{"compound": "rhombohedral HfZrSnS₆", "space_group": "R3", "method": "r2SCAN+D3(BJ)", "cell parameter a [Å]": 6.343, "c-axis lattice parameter [Å]": 17.77, "density [g/cc]": 4.673, "average nearest-neighbor distance [Å]": 2.554, "shortest center-to-vertex distance in the Sn coordination polyhedron [Å]": 2.568, "first-shell Sn bond distance (max.) [Å]": 2.568}
{"compound": "monoclinic MgZnPbSnS₄", "space_group": "P2/m", "method": "r2SCAN meta-GGA", "cell parameter a [Å]": 6.724, "lattice parameter b [Å]": 3.870, "c-axis lattice parameter [Å]": 6.888, "density [g/cc]": 5.331, "average nearest-neighbor distance [Å]": 2.688, "conventional unit cell angle β [deg]": 109.1}
{"compound": "monoclinic Cu₂Ge₄Sb₅As", "space_group": "Cm", "method": "r2SCAN meta-GGA", "cell parameter a [Å]": 7.327, "lattice parameter b [Å]": 12.64, "c-axis lattice parameter [Å]": 7.325, "density [g/cc]": 5.713, "average nearest-neighbor distance [Å]": 2.492, "conventional unit cell angle β [deg]": 109.3}
{"compound": "Al4AsSb3", "space_group": "I-42m", "method": "r2SCAN meta-GGA", "cell parameter a [Å]": 6.053, "c-axis lattice parameter [Å]": 12.09, "density [g/cc]": 4.110, "average nearest-neighbor distance [Å]": 2.557}
{"compound": "tetragonal GeSi₄C₄Sn", "space_group": "I-4", "method": "r2SCAN meta-GGA", "cell parameter a [Å]": 7.429, "c-axis lattice parameter [Å]": 4.756, "density [g/cc]": 4.450, "average nearest-neighbor distance [Å]": 1.982, "shortest center-to-vertex distance in the Si coordination polyhedron [Å]": 1.916, "first-shell Si bond distance (max.) [Å]": 1.935}
{"compound": "cubic mercury(II) telluride", "space_group": "F-43m", "system": "pressurized to 1 GPa", "method": "r2SCAN meta-GGA", "cell parameter a [Å]": 6.527, "density [g/cc]": 7.841, "average nearest-neighbor distance [Å]": 2.826, "shortest center-to-vertex distance in the Hg coordination polyhedron [Å]": 2.826, "first-shell Hg bond distance (max.) [Å]": 2.826, "(V − V0)/V0 [%]": -2.320, "expt.": "HgTe (F-43m) at ambient pressure: a = 6.43 Å (300 K); HgTe (zincblende, F-43m) at ambient pressure: density 8.12 g/cm³ (calculated from unit cell)"}
{"compound": "cubic Ta₆NiPt", "space_group": "Pm-3", "method": "r2SCAN meta-GGA", "cell parameter a [Å]": 5.117, "density [g/cc]": 16.60, "average nearest-neighbor distance [Å]": 2.625}
{"compound": "monoclinic Rb₂ThPbS₄", "space_group": "P2/m", "method": "r2SCAN meta-GGA", "cell parameter a [Å]": 7.444, "lattice parameter b [Å]": 4.275, "c-axis lattice parameter [Å]": 8.004, "density [g/cc]": 5.051, "average nearest-neighbor distance [Å]": 2.963, "conventional unit cell angle β [deg]": 107.6}
{"compound": "AlB2As3", "space_group": "P3m1", "method": "r2SCAN meta-GGA", "cell parameter a [Å]": 3.580, "c-axis lattice parameter [Å]": 8.991, "density [g/cc]": 4.550, "average nearest-neighbor distance [Å]": 2.131}
{"compound": "trigonal InGa₂AsSb₂", "space_group": "P3m1", "system": "(0001) plane strained biaxially by -1.2%", "method": "r2SCAN meta-GGA", "cell parameter a [Å]": 4.281, "c-axis lattice parameter [Å]": 10.73, "density [g/cc]": 5.582, "average nearest-neighbor distance [Å]": 2.614, "shortest center-to-vertex distance in the As coordination polyhedron [Å]": 2.574, "first-shell As bond distance (max.) [Å]": 2.636}
{"compound": "rhombohedral ordered MgSe₀.₅Te₀.₅", "space_group": "R3m", "system": "(0001) plane strained biaxially by -3.6%", "method": "r2SCAN meta-GGA", "cell parameter a [Å]": 4.221, "c-axis lattice parameter [Å]": 22.11, "density [g/cc]": 3.725, "average nearest-neighbor distance [Å]": 2.604, "shortest center-to-vertex distance in the Te coordination polyhedron [Å]": 2.709, "first-shell Te bond distance (max.) [Å]": 2.776}
{"compound": "orthorhombic ordered CaSe₀.₂₅Te₀.₇₅", "space_group": "Cmmm", "system": "uniaxial strain ε = +3% along [010]", "method": "r2SCAN meta-GGA", "cell parameter a [Å]": 8.842, "lattice parameter b [Å]": 12.92, "c-axis lattice parameter [Å]": 4.414, "density [g/cc]": 4.097, "average nearest-neighbor distance [Å]": 3.107, "shortest center-to-vertex distance in the Te coordination polyhedron [Å]": 3.124}
{"compound": "orthorhombic Rh₄Ni", "space_group": "Immm", "method": "r2SCAN meta-GGA", "cell parameter a [Å]": 2.670, "lattice parameter b [Å]": 3.719, "c-axis lattice parameter [Å]": 13.23, "density [g/cc]": 11.89, "average nearest-neighbor distance [Å]": 2.593}
{"compound": "Sc3N2", "space_group": "P-3m1", "system": "+1.5% biaxial strain in the (0001) plane", "method": "r2SCAN meta-GGA", "cell parameter a [Å]": 3.259, "c-axis lattice parameter [Å]": 7.878, "density [g/cc]": 3.732, "average nearest-neighbor distance [Å]": 2.215, "shortest center-to-vertex distance in the Sc coordination polyhedron [Å]": 2.191, "first-shell Sc bond distance (max.) [Å]": 2.309}
{"compound": "ε-bismuth sesquioxide", "method": "r2SCAN meta-GGA", "remark": "doubtful: two programs disagree under PBEsol", "cell parameter a [Å]": 5.118, "expt.": "a = 4.955, b = 12.73, c = 5.585 Å (293 K, diffraction, on the paper's own axes)"}
{"compound": "monoclinic NaAuBaSe₂", "space_group": "P2/c", "method": "r2SCAN meta-GGA", "cell parameter a [Å]": 7.402, "lattice parameter b [Å]": 5.069, "c-axis lattice parameter [Å]": 8.258, "density [g/cc]": 5.697, "average nearest-neighbor distance [Å]": 2.710, "conventional unit cell angle β [deg]": 104.2}
{"compound": "Be2Cd3STe4", "space_group": "Imm2", "system": "at 4 GPa", "method": "r2SCAN meta-GGA", "cell parameter a [Å]": 4.126, "lattice parameter b [Å]": 20.76, "c-axis lattice parameter [Å]": 5.979, "density [g/cc]": 5.821, "average nearest-neighbor distance [Å]": 2.396, "shortest center-to-vertex distance in the Cd coordination polyhedron [Å]": 2.552}
{"compound": "tetragonal MgHfZn", "space_group": "I4mm", "method": "r2SCAN meta-GGA", "cell parameter a [Å]": 3.067, "c-axis lattice parameter [Å]": 12.03, "density [g/cc]": 7.870, "average nearest-neighbor distance [Å]": 2.838}
{"compound": "zinc-blende magnesium selenide", "system": "(111) plane strained biaxially by +2.25%", "method": "r2SCAN meta-GGA", "cell parameter a [Å]": 5.995, "density [g/cc]": 3.187, "average nearest-neighbor distance [Å]": 2.577, "shortest center-to-vertex distance in the Mg coordination polyhedron [Å]": 2.577, "first-shell Mg bond distance (max.) [Å]": 2.603, "εzz (z normal to the (111) plane) [%]": -1.693, "expt.": "unstrained MgSe (rock salt, Fm-3m): density 4.2 g/cm³"}
{"compound": "tetragonal LaNi₂P₂", "space_group": "I4/mmm", "system": "pressurized to 5 GPa", "method": "r2SCAN meta-GGA", "cell parameter a [Å]": 3.959, "c-axis lattice parameter [Å]": 9.472, "density [g/cc]": 7.118, "average nearest-neighbor distance [Å]": 2.434, "shortest center-to-vertex distance in the Ni coordination polyhedron [Å]": 2.277, "first-shell Ni bond distance (max.) [Å]": 2.277, "expt.": "LaNi2P2 (I4/mmm) at ambient pressure: a = 4.014, c = 9.647 Å (room-temperature powder XRD)"}
{"compound": "tetragonal Ba₆InGaO₁₀", "space_group": "I-42m", "method": "r2SCAN meta-GGA", "cell parameter a [Å]": 7.243, "c-axis lattice parameter [Å]": 12.18, "density [g/cc]": 6.075, "average nearest-neighbor distance [Å]": 2.272, "shortest center-to-vertex distance in the In coordination polyhedron [Å]": 2.028, "first-shell In bond distance (max.) [Å]": 2.028}
{"compound": "tetragonal Li₂TlGaTe₄", "space_group": "I-4", "system": "uniaxial strain ε = +2% along [001]", "method": "r2SCAN meta-GGA", "cell parameter a [Å]": 6.389, "c-axis lattice parameter [Å]": 12.69, "density [g/cc]": 5.120, "average nearest-neighbor distance [Å]": 2.698, "shortest center-to-vertex distance in the Te coordination polyhedron [Å]": 2.634, "first-shell Te bond distance (max.) [Å]": 2.883}
{"compound": "tetragonal ordered Ga₀.₅Al₀.₅P", "space_group": "I-42d", "system": "(001) plane strained biaxially by -1.5%", "method": "r2SCAN meta-GGA", "cell parameter a [Å]": 5.379, "c-axis lattice parameter [Å]": 11.08, "density [g/cc]": 3.288, "average nearest-neighbor distance [Å]": 2.352, "shortest center-to-vertex distance in the Al coordination polyhedron [Å]": 2.352, "first-shell Al bond distance (max.) [Å]": 2.352}
{"compound": "tetragonal Co₃RuAl₂", "space_group": "P4mm", "method": "DFT (PBEsol)", "cell parameter a [Å]": 2.829, "c-axis lattice parameter [Å]": 8.852, "density [g/cc]": 7.778, "average nearest-neighbor distance [Å]": 2.459, "mean bond length at the Ru site for 14-fold coordination [Å]": 2.697}
{"compound": "triclinic Cu₄Zn₂Sn₂Se₇S", "space_group": "P1", "system": "pressurized to 1.5 GPa", "method": "r2SCAN meta-GGA", "cell parameter a [Å]": 6.551, "lattice parameter b [Å]": 6.864, "c-axis lattice parameter [Å]": 7.894, "density [g/cc]": 5.647, "average nearest-neighbor distance [Å]": 2.376, "shortest center-to-vertex distance in the Zn coordination polyhedron [Å]": 2.352}
{"compound": "tetragonal ordered In₀.₇₅Ga₀.₂₅N", "space_group": "I-42m", "system": "(001) plane strained biaxially by +3%", "method": "r2SCAN meta-GGA", "cell parameter a [Å]": 5.030, "c-axis lattice parameter [Å]": 9.323, "density [g/cc]": 6.621, "average nearest-neighbor distance [Å]": 2.055, "shortest center-to-vertex distance in the In coordination polyhedron [Å]": 2.171, "first-shell In bond distance (max.) [Å]": 2.195}
{"compound": "P2S", "space_group": "C2/m", "method": "r2SCAN+D3(BJ)", "remark": "doubtful: two programs disagree under rVV10", "cell parameter a [Å]": 10.81, "c-axis lattice parameter [Å]": 8.833}
{"compound": "Heusler MnCo₂Ge", "system": "pressurized to 10 GPa", "method": "r2SCAN meta-GGA", "cell parameter a [Å]": 5.605, "density [g/cc]": 9.258, "average nearest-neighbor distance [Å]": 2.427, "shortest center-to-vertex distance in the Ge coordination polyhedron [Å]": 2.427, "first-shell Ge bond distance (max.) [Å]": 2.427, "(V − V0)/V0 [%]": -4.172, "expt.": "MnCo2Ge (Fm-3m) at ambient pressure: a = 5.75 Å (polycrystal, X-ray diffraction)"}
{"compound": "rhombohedral Ge₃Bi₂S₆", "space_group": "R3m", "method": "r2SCAN+rVV10", "cell parameter a [Å]": 3.811, "c-axis lattice parameter [Å]": 60.34, "density [g/cc]": 5.437, "average nearest-neighbor distance [Å]": 2.618}
{"compound": "monoclinic Pb₂CdS₂Te", "space_group": "Cm", "method": "r2SCAN meta-GGA", "cell parameter a [Å]": 7.341, "lattice parameter b [Å]": 4.239, "c-axis lattice parameter [Å]": 10.41, "density [g/cc]": 7.370, "average nearest-neighbor distance [Å]": 2.921, "mean bond length at the S site for 6-fold coordination [Å]": 2.950}
{"compound": "γ-copper monoiodide", "space_group": "F-43m", "method": "DFT (PBEsol)", "cell parameter a [Å]": 5.937, "density [g/cc]": 6.046, "average nearest-neighbor distance [Å]": 2.571, "shortest center-to-vertex distance in the I coordination polyhedron [Å]": 2.571, "first-shell I bond distance (max.) [Å]": 2.571, "expt.": "a = 6.043 Å (sphalerite, 298 K), density 5.686 g/cm³ (zincblende, 300 K, X-ray)"}
{"compound": "Si4C3Ge", "space_group": "Pmm2", "system": "at 6 GPa", "method": "r2SCAN meta-GGA", "cell parameter a [Å]": 3.079, "lattice parameter b [Å]": 6.689, "c-axis lattice parameter [Å]": 4.625, "density [g/cc]": 3.853, "average nearest-neighbor distance [Å]": 1.938, "shortest center-to-vertex distance in the Ge coordination polyhedron [Å]": 2.278}